Calculated properties

Formula  Symmetry  Method  Mean atomic volume [Å³ per atom]  experimental value
Sr8Mg2Ga  C2/m  DFT (r2SCAN)  43.7  -
TbNi2Si2  #139  DFT (r2SCAN)  14.8  volume = 14.90 Å³/atom (diffraction)
KLiAgI3  P21/m  r2SCAN+rVV10  33.9  -
CrPd9Ga2  #123  DFT (r2SCAN)  14.7  -